WMoSTe2Se (Pmn2_1) (biaxially strained by +3.6% in the (010) plane, cell otherwise fixed) was studied in PBE+D3(BJ), where its electron band mass equals 0.64 mₑ.
A freestanding sheet of carbon (-1.6% in-plane biaxial strain) was studied in SCC-DFTB+LJ (tight binding), where its total energy per atom referenced to zero strain equals 24.42 meV per atom and its avg. in-plane σ_2D (tension > 0) equals -9.556 N/m.
Within PET-OMat-S (machine-learned potential), LaCeBr6 (P-6) (uniaxial [11-20] strain of -1%) is found to have an average volume per atom of 31.9 Å^3/atom.
Li4MnFe3O8 (P-1) was studied in r2SCAN, where its maximum local spin moment equals 4.090 Bohr magnetons.
Mg4TeSe3 (R3m) (-2% (0001) biaxial strain) was studied in LDA, where its calculated bandgap energy equals 1.21 eV.
BaCaMoWO8 (I-4) was studied in PBEsol, where its lattice parameter along the a axis equals 5.438 angstrom, its unit-cell parameter c equals 11.90 angstrom, its ρ_calc equals 5.523 g/cc and its average nearest-neighbor distance ⟨d_NN⟩ equals 1.910 angstrom.
Within PBE+U, CsTlVO3 (Cmcm) is found to have a maximum local spin moment of 1.060 Bohr magnetons.
RbMnTe2 (I-4m2) was studied in PBE, where its magnetization M equals 1.00 μ_B/atom.
Within PET-OMat-S (machine-learned potential), KBiTi2O6 (P4/mmm) (2.5 GPa) is found to have an average volume per atom of 12.0 Å^3/atom.
RuNbO4 (I-4m2) was studied in SCAN, where its calculated bandgap energy equals 0.00 eV.
Mg14AgSb (P-6m2) (uniaxial [0001] strain of -1%) was studied in r2SCAN, where its average Poisson strain equals 0.197 %.
CrFeB4 (P-6m2) (uniaxial [1-100] strain of +2%) was studied in PBEsol, where its lattice parameter along the a axis equals 2.810 angstrom, its unit-cell parameter c equals 6.919 angstrom, its ρ_calc equals 5.386 g/cc, its average nearest-neighbor distance ⟨d_NN⟩ equals 1.868 angstrom, its shortest center-to-vertex distance in the Cr coordination polyhedron equals 2.119 angstrom and its longest Cr bond length in the first coordination shell equals 2.139 angstrom.
Within PBE, Hf2Ti2AlN3 (P6_3/mmc) (-2% (0001) biaxial strain) is found to have a calculated bandgap energy of 0.00 eV.
Within PET-OMAD-S (machine-learned potential), In6N5P (P3m1) (+0.8% biaxial strain in the (0001) plane) is found to have a total energy per atom referenced to zero strain of 1.334 meV per atom and a mean biaxial stress (tension positive) of 1.571 GPa.
VFeC (P3m1) (4 GPa) was studied in SevenNet-0 (machine-learned potential), where its average volume per atom equals 10.1 Å^3/atom.
CaPbTe2 (P4/mmm) (+1.6% (001) biaxial strain) was studied in TPSS, where its average volume per atom equals 35.0 Å^3/atom.
W4S3Se5 (Cm) (-1.5% (100) biaxial strain) was studied in CHGNet 0.3.0+D3(BJ) (machine-learned potential), where its average volume per atom equals 18.7 Å^3/atom.
In2Ga3AlN6 (P3m1) was studied in GFN1-xTB (tight binding), where its lowest optical phonon frequency at Γ (imaginary shown as negative) equals 42.18 cm⁻¹.
Zr3Ge3N8 (C2) (-1% biaxial strain in the (100) plane) was studied in SevenNet-l3i5 (machine-learned potential), where its total energy per atom referenced to zero strain equals 1.397 meV per atom and its mean biaxial stress (tension positive) equals -1.712 GPa.
Within AM05, A15 Cr3Pt (Pm-3n) (initial structure: P42/mmc) is found to have a calculated bandgap energy of 0.00 eV.
As measured, SiC (3-layer polytype, F-43m) has a highest zone-centre phonon of 795 cm⁻¹ (Raman). SiC (R-3m) was studied in r2SCAN (remark: without LO-TO splitting), where its top zone-centre optical mode equals 878 cm⁻¹.
When VS (Pnma) is measured, the volume is 14.11 Å³/atom (diffraction). Within PBE, VS (Pnma) is found to have an average volume per atom of 13.6 Å^3/atom.
HfFeCoNi (Pmm2) was studied in LDA, where its electronic DOS in a window of about ±0.2 eV centered on the Fermi energy equals 1.006 states/eV per atom, its mean carrier speed at the Fermi energy equals 2.143 10⁵ m/s, its spin polarisation in the vicinity of the Fermi level equals -63.36 % and its maximum local spin moment equals 2.434 Bohr magnetons.
As measured, ZrSiS (P4/nmm) has a volume of 16.86 Å³/atom (diffraction). Within PET-MAD-S 1.6 (machine-learned potential), zirconium silicon sulfide (P4/nmm) is found to have an average volume per atom of 17.1 Å^3/atom.
Within PBEsol, Hf2Zr3O10 (I4/mmm) (-1% biaxial strain in the (001) plane) is found to have a lattice parameter along the a axis of 3.534 angstrom, a unit-cell parameter c of 25.34 angstrom, a ρ_calc of 8.297 g/cc, an average nearest-neighbor distance ⟨d_NN⟩ of 2.171 angstrom, a shortest center-to-vertex distance in the Hf coordination polyhedron of 2.167 angstrom and a longest Hf bond length in the first coordination shell of 2.167 angstrom.
MnCoNi6 (Pmm2) was studied in PBEsol, where its formation energy from the elements equals -0.02 eV per atom.
Cs2CuBiBr6 (P4/mmm) was studied in PBEsol, where its formation energy from the elements equals -1.16 eV per atom.
Within PBEsol, HfSn3O6 (P4/mmm) (at 2 GPa) is found to have a calculated bandgap energy of 1.74 eV.
Within r2SCAN, Al5GaN6 (P31m) is found to have a polycrystalline transverse sound velocity of 5.851 km/s and a Debye temperature Θ_D from the average sound velocity of 880.6 K.
A freestanding sheet of ZnBi2Te4 (+3.6% in-plane biaxial strain) was studied in HSE06@PBE, where its E_vac − E_CBM equals 4.61 eV.
Co3Ag3Sn2 (R3m) (spin-unpolarized) was studied in r2SCAN (remark: doubtful: it includes the strain energy of another functional's geometry), where its relative energy (reference: run with ferromagnetic initial moments) equals 397.7 meV per Co atom.
Within PBE+D3, In3GaPSb2As (Pmm2) (under uniaxial strain of -3% in the [001] direction, other dimensions fixed) is found to have a calculated bandgap energy of 0.00 eV.